Crystal  Symmetry  expt.  Method  Volume V after geometry optimisation with a machine-learned force field [Å^3/atom]  E_f (MLIP energies, MLIP-relaxed geometries) [eV/atom]  Formation energy with respect to competing phases, with relaxations and energies from the same ML interatomic potential [meV per atom]
ZrGe2N4  I-42d, No. 122  -  the learned potential PET-MAD, at its own relaxed structure and not DFT's  11.68  -0.582  130
BaAuInO4  C2/m  -  the learned potential PET-MAD, at its own relaxed structure and not DFT's  19.10  -1.630  71
WO (tungsten monoxide)  Pm-3m, No. 221  -  the learned potential PET-MAD, at its own relaxed structure and not DFT's  11.64  -1.221  357
BiSc2O5  P1  -  the learned potential PET-MAD, at its own relaxed structure and not DFT's  12.90  -2.755  79
Sr2NiZnSb2  P-6m2  -  the learned potential PET-OMATPES, at its own relaxed structure and not DFT's  26.90  -0.739  126
NbGa3B2  Amm2, No. 38  -  the learned potential PET-MAD, at its own relaxed structure and not DFT's  14.34  -0.060  328
ScIrB  C2/m, No. 12  -  the learned potential PET-MAD, at its own relaxed structure and not DFT's  13.24  -0.875  98
LaFe3Si2  P6_3/mmc, No. 194  -  the learned potential PET-OMATPES, at its own relaxed structure and not DFT's  16.39  -0.428  -5
SrSn2Bi2  R-3m, No. 166  -  the learned potential PET-MAD, at its own relaxed structure and not DFT's  34.61  -0.337  100
Sc2Si  R-3  -  the learned potential PET-MAD, at its own relaxed structure and not DFT's  20.35  -0.720  16
PbBeC2O6  C2, No. 5  -  the learned potential PET-MAD, at its own relaxed structure and not DFT's  12.20  -1.780  1
Sc2Te3  R-3c  Sc2Te3 (Fddd): volume 29.41 Å³/atom (298 K, diffraction)  the learned potential PET-MAD, at its own relaxed structure and not DFT's  30.67  -1.430  31
BAsO3  P2_1/c, No. 14  -  the learned potential PET-MAD, at its own relaxed structure and not DFT's  14.14  -1.860  45
Cu2TaAl  Cm, No. 8  -  the learned potential PET-MAD, at its own relaxed structure and not DFT's  13.68  -0.209  49
CuSnP  Pca2_1, No. 29  -  the learned potential PET-MAD, at its own relaxed structure and not DFT's  18.46  0.080  171
kagome FeSn  P6/mmm  volume 18.15 Å³/atom (diffraction)  the learned potential PET-OMATPES, at its own relaxed structure and not DFT's  18.39  0.066  66